First-principles data

Task: estimate the DFT-r2SCAN result for tetragonal Ga2Te5 (digallium pentatelluride) (space group #87) (+3.6% shear strain between [001] and [110]) (remark: without LO-TO splitting).
Answer: ω_max(Γ) 233 cm-1

Task: estimate the DFT-r2SCAN result for hexagonal CsCdP (space group #194).
Answer: me* 0.08 m₀

Task: estimate the DSH result for monoclinic LiNaZnS2 (space group #15).
Answer: calculated minimum vertical band gap 5.074 eV
When LiNaZnS2 (alloy, P-3m1) is measured, the band gap is 3.41 eV (UV-Vis transmission).

Q: What does rev-vdW-DF2 give for orthorhombic BaPdZn2Ge (space group #44) (at 2 GPa)?
A: The N(E) within ~0.2 eV of EF is 0.408 states/eV per atom.

Q: What does DFT-r2SCAN give for tetragonal In2GaAsSb2 (space group #115)?
A: The volume per atom is 31 A^3/atom.

Q: What does HLE17 give for tetragonal YVS4 (space group #88)?
A: The calculated minimum vertical band gap is 0.622 eV.

Q: What does DFT-r2SCAN give for orthorhombic HfNbNi (space group #46) (on the lattice of TaNbNi)?
A: The ρ(300 K) is 50 micro-ohm cm.

Q: What does PET-MAD-S 1.6 (machine-learned potential) give for Ra2AsI (space group R-3m)?
A: The elastic tensor component C44 is 7.07 GPa, the νH is 0.320, the longitudinal wave speed cL in a polycrystal is 2.311 km/s, the polycrystalline transverse sound velocity is 1.188 km/s and the Debye temperature from elastic constants is 109.6 K.

Task: estimate the DFT-PBEsol result for monoclinic Sc4AsSbPBi (space group #10).
Answer: volume per atom 22 A^3/atom

Task: estimate the DFT-PBEsol result for tetragonal RhAg3Zn4 (space group #123).
Answer: lowest optical phonon frequency at Γ (imaginary shown as negative) 63.38 cm-1

Task: estimate the PET-OMAD-S (machine-learned potential) result for monoclinic MgCd3S3Se (space group #8).
Answer: K0 57 GPa

Task: estimate the DFT-r2SCAN result for trigonal SnGeSi (space group #164) (+1.8% shear strain between [11-20] and [1-100]).
Answer: mean nearest-neighbour (NN) spacing 2.462 angstrom, minimum first-shell distance around Ge 2.400 angstrom and maximum distance from Ge to its first-shell neighbors 2.597 angstrom

Task: estimate the PET-OMAD-S+D3(BJ) (machine-learned potential) result for monoclinic Ag2HgGeSe3Te (space group #8) (at 2 GPa).
Answer: volume per atom 24 A^3/atom

Task: estimate the TASK result for orthorhombic Ca3GeS4 (space group #25).
Answer: me* 0.50 m₀

Task: estimate the EAM (force field) result for monoclinic Pd7Au (space group #12).
Answer: GH 43.99 GPa, E_VRH 122.3 GPa, highest phonon frequency at q = 0 for the cell used in the calculation 203.2 cm-1, ΔE_mix vs. P63/mmc Pd and P63/mmc Au -10.54 meV/atom, νH 0.390 and longitudinal wave speed cL in a polycrystal 4.335 km/s

Task: estimate the Stillinger-Weber (force field) result for monoclinic Cd6S2Te3Se (space group #8).
Answer: volume per atom 30 A^3/atom

Q: What does DFT-r2SCAN give for trigonal MgLaAg2Zn2 (space group #164) (remark: without LO-TO splitting)?
A: The ω_max(Γ) is 207 cm-1.

Q: What does DFT-PBEsol give for Rh2NiGe (space group P4/mmm) (remark: without LO-TO splitting)?
A: The ω_max(Γ) is 265 cm-1.

Task: estimate the optB88-vdW result for trigonal CdSnSeTe (space group #156) (remark: doubtful: it includes the strain energy of another functional's geometry).
Answer: ΔHf -0.3 eV atom⁻¹

Task: estimate the DFT (LDA) result for A15 Cr3Ge (-4.5% biaxial strain in the (111) plane, other dimensions held).
Answer: calculated E_gap 0.0 eV
In the lab, unstrained Cr3Ge (A15, Pm-3n) shows a band gap of 0 eV (a metal, no gap).

Q: What does PET-OMat-S (machine-learned potential) give for W3MoC4 (space group P-6m2)?
A: The ΔHf is -0.2 eV atom⁻¹.

Task: estimate the PET-OMat-S (machine-learned potential) result for orthorhombic OsPt5 (space group #65).
Answer: GH 85.67 GPa, E_VRH 230.8 GPa, νH 0.347, longitudinal wave speed cL in a polycrystal 4.175 km/s, polycrystalline transverse sound velocity 2.021 km/s and Debye temperature from elastic constants 271.9 K

Task: estimate the SCAN+rVV10 result for rutile tin(IV) oxide.
Answer: calculated minimum vertical band gap 1.713 eV
When it is measured, the band gap is 3.5 eV (n-type electrode).

Q: What does DFT-r2SCAN give for orthorhombic Hf3TiIn (space group #44) (+1% uniaxial strain along [100]) (remark: without LO-TO splitting)?
A: The ω_max(Γ) is 220 cm-1.